[DFT (r2SCAN)] LaEuAlO4 in I4mm: atomic volume = 12.5 Å³ per atom
[PBE0] TlF in Pbcm: atomic volume = 25.0 Å³ per atom; vs lab value: volume = 21.68 Å³/atom (diffraction)
[DFT (r2SCAN)] BeSiN2 in Cmmm: theoretical density = 3.14 g/cm^3, energy above the convex hull of competing phases = 54 meV atom⁻¹, cohesive energy = 5.86 eV/atom; vs lab value: BeSiN2 (wurtzite, P63mc): density = 3.24 g/cm³ (calculated from lattice parameters, X-ray)
[a fit to the RPA's screening (on r2SCAN's bands)] TlGaSe2-type TlInS2: range-separation parameter = 1.17 Å⁻¹
[DFT (r2SCAN)] Ta4V8H5 in P-6m2: theoretical density = 9.74 g/cm^3, energy above the convex hull of competing phases = 36 meV atom⁻¹, cohesive energy = 4.92 eV/atom, DOS at the Fermi level = 0.41 per eV per atom
[DFT-PBE] RbCrO2 in R-3m: bulk modulus = 109 GPa
[r2SCAN+D4] Te2Cl in P-1, no spin: atomic volume = 33.9 Å³ per atom
[r2SCAN+rVV10] MnWO4 in P2/c: atomic volume = 11.3 Å³ per atom; vs lab value: volume = 11.50 Å³/atom (diffraction)
[DFT-PBE] K2MnH6 in Fm-3m: theoretical direct gap E_g^dir = 2.78 eV
[r2SCAN+D3] BiTeI in Pnma: theoretical density = 6.88 g/cm^3, energy above the convex hull of competing phases = 36 meV atom⁻¹; vs lab value: BiTeI (P3m1): density = 6.91 g/cm³
[DFT-PBE] Fe2CoB in Pna21: atomic volume = 9.7 Å³ per atom
[DFT (r2SCAN)] CrMn3P4 in Pm: atomic volume = 13.6 Å³ per atom
[DFT-PBE] Ba2AlSbO6 in Fm-3m: theoretical density = 6.62 g/cm^3, cohesive energy = 5.27 eV/atom
[DFT (r2SCAN)] CsKCoF6 in F-43m: largest atomic magnetic moment = 0.83 μ_B, spontaneous magnetization = 0.00 T, ferromagnetic stabilization energy relative to the lowest competing magnetic order = -4 meV per magnetic atom
[r2SCAN+U] RaVF6 in R-3m (remark: the magnetic order is undecided): largest atomic magnetic moment = 0.78 μ_B, spontaneous magnetization = 0.10 T, ferromagnetic stabilization energy relative to the lowest competing magnetic order = 0.0 meV per magnetic atom
[r2SCAN+rVV10] CsAgHgO2 in C2/c, no spin: shear modulus G = 9 GPa, elastic modulus = 24 GPa
[hybrid DFT (HSE06)] NbI2Br2 in Immm: theoretical bandgap energy = 1.74 eV
[r2SCAN+rVV10] KYCdO3 in Cmcm: formation energy per atom = -2.27 eV/atom
[DFT (r2SCAN)] ScV2Sb in Fm-3m: formation energy per atom = -0.37 eV/atom
[r2SCAN+U] CrVO4 in Cmmm: net magnetic moment μ = 0.50 Bohr magnetons per atom
[DFT-PBE] Cs2NaTlAs2 in Ibam: net magnetic moment μ = 0.00 Bohr magnetons per atom
[DFT (r2SCAN)] Na2Fe5O7 in C2: theoretical density = 4.18 g/cm^3, energy above the convex hull of competing phases = 103 meV atom⁻¹, cohesive energy = 4.78 eV/atom
[r2SCAN+rVV10] CdTe in P4/nmm, no spin: theoretical density = 6.41 g/cm^3, cohesive energy = 2.32 eV/atom; vs lab value: CdTe (F-43m): density = 5.85 g/cm³ (polycrystal, hot-pressed); CdTe (β, F-43m): cohesive energy = 2.08 eV per atom (298 K)
[r2SCAN+rVV10] α-MnS in Fm-3m: atomic volume = 17.0 Å³ per atom; vs lab value: volume = 17.82 Å³/atom (diffraction)